Calculated properties

Pb4GeSe3Te2 (space group Cm, #8), in the Pb4SnSe3Te2 lattice
functional: HSE06
calculated min. direct gap: 0.767 eV

AlInO3 (space group R3c, #161), under uniaxial strain of -4.5% in the [11-20] direction
functional: LDA
calculated min. direct gap: 2.617 eV

Ga2TeSe (space group P-6m2), +2% uniaxial strain along [11-20], other dimensions held
functional: HSE06
calculated min. direct gap: 0.706 eV
expt.: GaTe0.5Se0.5 (alloy, monoclinic, C2/m): band gap 1.8 eV (nanostructure, photoluminescence)

AlGaO3 (space group R32)
functional: LDA
calculated min. direct gap: 4.052 eV
expt.: AlGaO3 (alloy, R-3c): band gap 6.45 eV (film, XPS energy-loss onset)

WMo4S10 (space group Cm, #8), +3% biaxial strain parallel to (100)
functional: PBE+D3(BJ)
calculated min. direct gap: 1.283 eV
expt.: Mo0.8W0.2S2 (alloy, P63/mmc): optical gap 1.82 eV (monolayer, PL emission energy, photoluminescence)

ScInAlGaN4 (space group Imma, #74), +1.6% biaxial strain parallel to (010)
functional: LDA
calculated min. direct gap: 1.838 eV

ZrSnO4 (space group C2), +1.5% biaxial strain in the (001) plane, other dimensions held
functional: HSE06@PBE
remark: doubtful: a control may not isolate what it is meant to, or may not be quite as described
calculated min. direct gap: 4.276 eV

HfTiO4 (space group P4/mmm)
functional: HSE03
calculated min. direct gap: 2.633 eV